- CrCl2 (space group Pnnm): PBE (remark: in its own antiferromagnetic order) total magnetic moment per atom 0.00 Bohr magnetons per atom
- CeRhIn₅ (space group P4/mmm): PBEsol mean atomic volume 22.7 Å³ per atom
- skutterudite CeFe₄P₁₂, structure relaxed at the r²SCAN level: HSE06 with spin-orbit coupling calculated bandgap 1.08 eV; vs experiment: band gap 0.13 eV (filled skutterudite, single crystal, fit to activated behaviour)
- tephroite (Mn₂SiO₄): r2SCAN mean atomic volume 11.5 Å³ per atom; vs experiment: volume 11.62 Å³/atom (diffraction)
- chalcopyrite AgInSe₂: B3LYP mean atomic volume 29.8 Å³ per atom; vs experiment: volume 27.27 Å³/atom (diffraction)
- hauerite (MnS₂): r2SCAN+rVV10 cohesive energy (Ec) 3.94 eV atom⁻¹
- SrCd₂Sb₂ (space group P-3m1), after r2SCAN+rVV10 structural relaxation: r2SCAN+rVV10 with independent particles and HSE06's gap, where absorption reaches 1 per μm calculated Eg (optical) 0.85 eV
- TbIG (Tb₃Fe₅O₁₂): HSE06+D3 (remark: 4f levels left out) calculated bandgap 3.14 eV
- Eu₂O₂(SO₄) (space group C2/c): revPBE mean atomic volume 13.3 Å³ per atom; vs experiment: volume 12.36 Å³/atom (diffraction)
- geikielite (MgTiO₃): HSE06 calculated bandgap 5.39 eV; vs experiment: band gap 3.7 eV (298 K)
- KEuSiS₄ (space group P2₁): PBEsol mean atomic volume 24.6 Å³ per atom; vs experiment: volume 24.64 Å³/atom (170 K, diffraction)
- Cu3PS4 (space group Pmn21), on the r2SCAN structure: r2SCANh calculated minimum direct band gap 2.15 eV
- cubic Cs₂KMnF₆: r2SCAN+U, Reuss's bound at 300 K bulk modulus B 34 GPa
- Ba3Sr2Ti5O15 (space group C2/m): PBE0 calculated bandgap 4.03 eV; vs experiment: Ba0.6Sr0.4TiO3 (alloy, Pm-3m): optical gap 3.1 eV (ceramic, UV-vis absorption)
- NaBa₂Cu₃S₅ (space group C2/m): LAK formation energy per atom -1.20 eV atom⁻¹
- Fe3Si (space group Fm-3m): PBE+D3 mean atomic volume 10.7 Å³ per atom; vs experiment: volume 11.24 Å³/atom (diffraction)
- BeAl₆O₁₀ (space group P2₁/c): MS2 calculated bandgap 5.98 eV
- SmPd₂Al₃ (space group P6/mmm): optB88-vdW a 5.433 Å, cell length c 4.229 Å; vs experiment: a = 5.397, c = 4.199 Å (single crystal, 20 K, single-crystal neutron diffraction)
- CoB (space group Pnma): revPBE a 5.192 Å, b lattice parameter 3.074 Å, cell length c 3.933 Å; vs experiment: a = 5.247, b = 3.045, c = 3.954 Å (Guinier powder XRD, on the paper's own axes)
- Ba2YGaTe5 (space group Cmc21): r2SCAN+D3 calculated minimum direct band gap 0.74 eV; vs experiment: band gap 1.08 eV (powder, diffuse reflectance)
- Bi₂MnTe₄ (space group R-3m): r2SCAN mean atomic volume 33.2 Å³ per atom; vs experiment: volume 31.69 Å³/atom (diffraction)
- α-SnSe (space group Pnma), after r2SCAN+rVV10 structural relaxation: r2SCAN0 calculated minimum direct band gap 2.10 eV; vs experiment: smallest direct gap 1.2 eV (orthorhombic, 300 K)
- MgCr₂O₄ (space group Cmcm): vdW-DF2 mean atomic volume 10.0 Å³ per atom; vs experiment: MgCr2O4 (Fd-3m): volume 10.33 Å³/atom (diffraction)
- EuMg₂Sb₂ (space group P-3m1): LDA total magnetic moment per atom 1.40 Bohr magnetons per atom; vs experiment: saturation moment per atom 1.4 μB (trigonal CaAl2Si2-type, single crystal, in a saturating field, 1.8 K, isothermal magnetization up to 5.5 T)